DFT results

B-Ta2O5 (space group #15) | HSE06@PBE | computed minimum direct band gap: 5.102 eV [expt.: Ta2O5 (Amm2): band gap = 4.0 eV (powder, diffuse reflectance)]
copper oxide Cu2O (space group #224) | HSE06+D3(BJ) | computed minimum direct band gap: 2.097 eV [expt.: band gap = 2.17 eV (cubic, 298 K)]
PbSiP2 (space group P3m1), -1% biaxial strain in the (0001) plane | PBE+D3(BJ) (remark: doubtful: the gap is so narrow that the bands may be crossed or inverted) | computed minimum direct band gap: 0.914 eV
MgV2O6 (space group C2/m) | HSEsol | computed minimum direct band gap: 4.076 eV
Ge5SiN8 (space group #166) | PBE+D3(BJ) | computed minimum direct band gap: 2.069 eV
CdZn3S2Se2 (space group #156), at 8 GPa | GLLB-SC | computed minimum direct band gap: 1.899 eV
rock-salt CsCl, at 1.5 GPa | HSE06@PBE | computed minimum direct band gap: 6.493 eV [expt.: CsCl (Pm-3m) at ambient pressure: band gap = 8.3 eV]
gallium scandium oxide GaSc3O6 (space group #148), at 6 GPa | DFT-HSE06 | computed minimum direct band gap: 6.311 eV
Pb2SeTe (space group #115) | HSEsol | computed minimum direct band gap: 1.111 eV [expt.: PbSe0.5Te0.5 (alloy, Fm-3m): band gap = 0.3 eV (300 K, optical gap)]
potassium silver indium fluoride K2AgInF6 (space group #225) | HSE06@PBE | computed minimum direct band gap: 3.398 eV
GeZrO4 (space group #115), on the lattice of HfZrO4 | PBE+U | computed minimum direct band gap: 0.208 eV
lead hafnium titanium oxide Pb2HfTiO6 (space group #123) | DFT-r2SCAN | computed minimum direct band gap: 2.006 eV
yttrium scandium gallium nitride YScGaN3 (space group #156), -1.2% biaxial strain in the (0001) plane | GW (G0W0@PBE) | computed minimum direct band gap: 2.479 eV
Sc3InN4 (space group Pmmm), +4.5% shear strain between [100] and [010] | PBEsol0 | computed minimum direct band gap: 2.329 eV
AlPS4, sheet, on the lattice of CrPS4 | DFT-PBEsol | computed minimum direct band gap: 2.114 eV
NbVO5 (space group Cm), -2.4% biaxial strain in the (001) plane | HSE06+D3(BJ)-ATM | computed minimum direct band gap: 3.687 eV
alpha-Li3N | GW (G0W0@PBE) | computed minimum direct band gap: 1.967 eV
BiSbSTe2, two-dimensional crystal, -1% biaxial strain in its plane | DFT-HSE06 | computed minimum direct band gap: 1.528 eV
zirconium sulfide ZrS2, two-dimensional crystal | DFT-PBEsol | computed minimum direct band gap: 1.613 eV
SnCO4 (space group Cc) | PBE0@PBE | computed minimum direct band gap: 4.982 eV
As2S3, two-dimensional crystal, +2% uniaxial strain in its plane, at right angles to a shortest lattice vector, other dimensions held | HSE06@PBE | computed minimum direct band gap: 3.117 eV
SnSiO4 (space group #65), on the lattice of GeSiO4 | DFT-r2SCAN | computed minimum direct band gap: 4.437 eV
Ge2SeTe, two-dimensional crystal | PBE0@PBE | computed minimum direct band gap: 1.712 eV
gallium aluminum nitride GaAl2N3 (space group #156), -1% biaxial strain in the (0001) plane | PBE0@PBE | computed minimum direct band gap: 4.786 eV [expt.: GaAl2N3 (alloy, P63mc): band gap = 4.87 eV (film, optical transmittance and reflectance)]